First-principles data

crystal; space group; case; measured; theory; remark; result
Y3PdNiCuSi3; P-6; -; -; DFT-PBEsol; -; volume 17 Å³ per atom
Ca2Ni4AgSb3; No. 115; using the Ca2Pd4AgSb3 cell parameters; -; PBEsol+DMFT; -; "largest lasting moment of a d shell in the paramagnet 0.186 μB; largest instantaneous moment of a d shell 0.985 μB; mass enhancement of the quasiparticles 1.595"
HfTaAl; No. 194; using the HfZrAl cell parameters; -; MACE-MPA-0 (machine-learned potential); -; "shear modulus (Hill average) 33.26 GPa; Young's modulus (Hill average) 87.80 GPa; elastic constant C11 132.4 GPa; elastic constant C12 91.55 GPa; elastic constant C13 21.40 GPa; elastic constant C33 197.5 GPa"
Sc2LiCu2; I4/mmm; -; -; MACE-MPA-0 (machine-learned potential); -; volume 18 Å³ per atom
FeIr2Al4; I4/mmm; -; -; r²SCAN-L; -; density of states within about 0.2 eV of the Fermi level 0.273 states/eV per atom
Li4CoN2; Immm; -; -; DFT-r2SCAN; -; magnetic moment 0.4 μB per atom
UNi2; No. 63; -; UNi2 (C14, P63/mmc): density 13.46 g/cm³; DFT-PBEsol; -; "density 13.42 g/cm³; mean distance to the nearest neighbour 2.539 Å; lattice constant a 3.670 Å; lattice constant b 9.332 Å; lattice constant c 5.135 Å; mean distance from the Ni site to its first shell of neighbours 2.607 Å"
Fr2CuCl5; No. 123; (001) plane strained biaxially by +1.5%; -; MS0; -; calculated band gap 0.0 eV
scandium oxide; No. 12; -; Sc2O3 (Ia-3): band gap 6.0 eV (approximate); DFT-HSE06; -; calculated smallest direct gap 5.678 eV
MgCd5ZnTe7; No. 160; -; -; DFT-PBEsol; -; electron effective mass 0.08 electron masses
LiAu2Al; No. 225; -; -; DFT-HSE06; -; calculated band gap 0.0 eV
Al8C2S7O; No. 8; (010) plane strained biaxially by +0.75%; -; MACE-MPA-0 (machine-learned potential); -; volume 19 Å³ per atom
V2Ir3Ag; No. 123; -; -; DFT-r2SCAN; -; density of states within about 0.2 eV of the Fermi level 1.008 states/eV per atom
MnCoZrSi2; No. 119; -; -; DFT-HSE06; -; calculated band gap 0.0 eV
Ru6CoCu; Pm-3; on the lattice of Ru6CoAg; -; GAM; doubtful; magnetic moment 0.7 μB per atom
C6F6; No. 14; -; C6F6 (I41/a): volume 12.62 Å³/atom (125 K, diffraction); rVV10; -; volume 12 Å³ per atom
Al3GaN4; Pm-3m; -; -; HSEsol; -; "onset of strong absorption (10 per μm) 6.734 eV; reflectance at 589 nm 14.62 %; refractive index at 589 nm 2.239; extinction coefficient at 589 nm 0.000; refractive index at 193 nm 2.812; extinction coefficient at 193 nm 0.080"
Zr5TaGe4; P4/m; +1% biaxial strain in the (001) plane; -; DFT-r2SCAN; doubtful: the k-mesh, or the interpolation on it, may be too coarse; density of states within about 0.2 eV of the Fermi level 0.640 states/eV per atom
KNbO3; Amm2; +1.5% shear strain between [001] and [100]; -; r²SCAN-L; doubtful; hole mass (harmonic mean over directions) 1.710 m_e
CaCo2Ga2; No. 139; -; -; LAK; -; density of states within about 0.2 eV of the Fermi level 0.414 states/eV per atom
CaAu4Sb2; No. 166; -; -; DFT-PBEsol; -; calculated band gap 0.0 eV
In2ZnN; No. 63; -; -; BEEF-vdW; -; density of states within about 0.2 eV of the Fermi level 0.220 states/eV per atom
AuAgPd2In; R3m; on the lattice of AuAgCu2In; -; DFT-PBEsol; -; density of states within about 0.2 eV of the Fermi level 0.386 states/eV per atom
CaInAlSe4; No. 82; (100) plane strained biaxially by +1%; -; B3PW91; -; calculated smallest direct gap 3.650 eV
La8Cu2Ag; No. 12; (010) plane strained biaxially by -0.8%; -; DFT-PBEsol; -; volume 28 Å³ per atom
FeNi2Au; No. 166; -; -; PET-OMat-S (machine-learned potential); -; volume 13 Å³ per atom
Bi2SbAsS6Se2; No. 1; using the In2SbAsS6Se2 cell parameters; -; DFT-PBEsol; doubtful; electron effective mass 1.01 electron masses
Nb2MoReSe8; No. 156; (0001) plane strained biaxially by -1%; -; rev-vdW-DF2; -; density of states within about 0.4 eV of the Fermi level 0.543 states/eV per atom
C9H7As3; No. 2; -; -; DFT (LDA); doubtful: it includes the strain energy of another functional's geometry; formation energy 0.4 eV per atom
MgZnAl4Se8; No. 160; -; -; DFT-HSE06; -; "density 4.500 g/cm³; mean distance to the nearest neighbour 2.490 Å; lattice constant a 7.561 Å; lattice constant c 18.54 Å; mean distance from the Al site to its first shell of neighbours 2.550 Å"
Mg2HfGeO6; No. 146; ordered, space group R3, 100% unlike pairs; -; DFT-HSE06; -; calculated band gap 6.4 eV
Na2InScSe4; No. 82; using the Na2InGaSe4 cell parameters; -; OFR2; -; calculated band gap 2.4 eV